Calculated properties

formula & space group & lab value & theory & result \\
\hline
Li4TlY3O8 & P-4m2 & - & DFT-r2SCAN & theoretical direct band gap 2.19 eV \\
Ba2AgTeO6 & I4/m & - & DFT-r2SCAN & theoretical direct band gap 0.64 eV \\
KLaS2 & P-3m1 & - & DFT-HSE06 & theoretical direct band gap 3.82 eV \\
Cs2ThI6 & Fm-3m & - & DFT-HSE06 & theoretical direct band gap 3.83 eV \\
LaSF & P4/nmm & band gap 2.71 eV (powder, diffuse reflectance) & DFT-HSE06 & theoretical direct band gap 2.41 eV \\
CoMnS2 & Pmc21 & - & DFT-r2SCAN & theoretical direct band gap 0.63 eV \\
Cs2CoO3 & C2/m & - & DFT-HSE06 & theoretical direct band gap 2.93 eV; mass per unit volume 4.60 g cm⁻³ \\
SrAl2S4 & Cccm & - & DFT-HSE06 & theoretical direct band gap 5.02 eV \\
ordered Mg0.75Zn0.25O & Pm-3m & - & DFT-HSE06 & theoretical direct band gap 5.29 eV \\
ordered Be3As1.5P0.5 & C2 & - & DFT-r2SCAN & theoretical direct band gap 0.97 eV \\
KBeH3 & C2/m & - & DFT-HSE06 & theoretical direct band gap 5.46 eV; mass per unit volume 1.24 g cm⁻³; E_compound − E_competing phases -18 meV/atom \\
Pb2(SO4)F2 & C2/c & - & DFT-HSE06 & theoretical direct band gap 5.14 eV \\
Mg3OsH6 & Cc & - & DFT-HSE06 & theoretical direct band gap 2.92 eV \\
LiMnF4 & P21/c & - & r2SCAN+U & theoretical direct band gap 2.11 eV \\
NbO2Cl & Pnma & - & DFT-HSE06 & theoretical direct band gap 4.12 eV \\
Be7SiN6 & Pm & - & DFT-PBE & theoretical direct band gap 4.34 eV \\
ordered Rb0.5K0.5Sn & Cc & - & DFT-HSE06 & theoretical direct band gap 1.31 eV \\
Cs5AuP2 & P63/mmc & - & r2SCAN+rVV10 & theoretical direct band gap 0.72 eV \\
Y2Se3 & Fddd & - & DFT-HSE06 & theoretical direct band gap 2.19 eV \\
Na2Mn2P3O9N & P213 & - & r2SCAN+rVV10 & theoretical direct band gap 2.99 eV \\
Ra2MnO4 & Fmm2 & - & DFT-HSE06 & theoretical direct band gap 2.00 eV; mass per unit volume 8.46 g cm⁻³ \\
PbIBr & Pnma & - & DFT-PBE & theoretical direct band gap 2.74 eV \\
Cs3CoFeO5 & R3m & - & r2SCAN+rVV10 & theoretical direct band gap 0.99 eV \\
Al2SiO2N2 & P2/m & Al2SiO2N2 (beta-sialon, P63/m): band gap 5.0 eV (ceramic) & DFT-HSE06 & theoretical direct band gap 5.37 eV \\
Sr2CdP2 & Cmc21 & - & DFT-HSE06 & theoretical direct band gap 1.62 eV; mass per unit volume 4.29 g cm⁻³; E_compound − E_competing phases -69 meV/atom \\
Cs3K2NaTe3 & Amm2 & - & DFT-PBE & theoretical direct band gap 1.59 eV \\
Cs2Pt3S4 & Fmmm & - & DFT-HSE06 & theoretical direct band gap 2.84 eV; mass per unit volume 6.46 g cm⁻³; E_compound − E_competing phases -63 meV/atom \\
NaCrTe & P4/nmm & - & r2SCAN+rVV10 & theoretical direct band gap 0.40 eV \\
Tl2HfF6 & P-62m & - & DFT-HSE06 & theoretical direct band gap 3.90 eV; mass per unit volume 8.25 g cm⁻³; E_compound − E_competing phases 92 meV/atom \\
SrBi3O4Cl3 & I4mm & - & HSE06+D3 & theoretical direct band gap 2.31 eV; mass per unit volume 7.35 g cm⁻³; E_compound − E_competing phases 22 meV/atom \\
NbSiS2Br6 & P-1 & - & DFT-HSE06 & theoretical direct band gap 2.61 eV \\
RaAl2Se4 & C222 & - & HSEsol & theoretical direct band gap 2.82 eV; mass per unit volume 4.86 g cm⁻³; E_compound − E_competing phases 94 meV/atom \\